Computed values

MnVO4 [I4_1md, #109] by HSE06 → formation energy per atom -2.1 eV atom⁻¹
MnZrCl6 [R-3, #148] by r²SCAN+U → formation energy per atom -1.9 eV atom⁻¹
Li3NbO4 [I-42m] by r²SCAN → formation energy per atom -2.6 eV atom⁻¹
RuP4H4 [C2/c, #15] by r²SCAN → formation energy per atom -0.2 eV atom⁻¹
Y3RhTe4 [Amm2, #38] by r²SCAN+rVV10 → formation energy per atom -1.5 eV atom⁻¹
Cs3SbS4 [I-43m] by r²SCAN → formation energy per atom -1.1 eV atom⁻¹
KCuMnF6 [C2/c, #15] by r²SCAN → formation energy per atom -2.6 eV atom⁻¹
LuOF (lutetium oxide fluoride) [P4/nmm, #129] by r²SCAN → formation energy per atom -4.0 eV atom⁻¹
BaFeSi4O10 [P21212] by r²SCAN+U → formation energy per atom -3.0 eV atom⁻¹
Zr3Te2S2Br4 [P2/m] by r²SCAN → formation energy per atom -1.5 eV atom⁻¹
Nb2MoRh [P42/mmc] by r²SCAN → formation energy per atom -0.2 eV atom⁻¹
Cs3Fe4(PO4)4 [P1, #1] by r²SCAN → formation energy per atom -2.2 eV atom⁻¹
LiSi [I41/a] by PBEsol → formation energy per atom -0.2 eV atom⁻¹ [observed: formation enthalpy -36.61 kJ/mol (powder, 298 K)]
LiNdO2 [Pmmn] by r²SCAN → formation energy per atom -3.0 eV atom⁻¹
PrFe2B6 [Cmmm, #65] by PBE → formation energy per atom -0.4 eV atom⁻¹
FeSnGe [P4/mbm] by r²SCAN → formation energy per atom 0.2 eV atom⁻¹
Cs2Pb2(CO3)2(O2) [C2/m, #12] by r²SCAN → formation energy per atom -1.4 eV atom⁻¹
Ca5TlSi2 [I4/mcm, #140] by r²SCAN → formation energy per atom -0.5 eV atom⁻¹
Li4Sr3Mn2N6 [C2/m, #12] by r²SCAN → formation energy per atom -0.8 eV atom⁻¹
MgHf2N2Se2 [R-3m, #166] by PBE → formation energy per atom -1.5 eV atom⁻¹
HgIn2Se4 [I-4] by r²SCAN → formation energy per atom -0.6 eV atom⁻¹
K2NiF4-type Sr2CrO4 by r²SCAN+U+rVV10 → formation energy per atom -2.8 eV atom⁻¹
KNa5Nb2O8 [Pm, #6] by r²SCAN → formation energy per atom -2.4 eV atom⁻¹
Gd2Ir5Be2Sn [P4/mbm, #127] by r²SCAN → formation energy per atom -0.7 eV atom⁻¹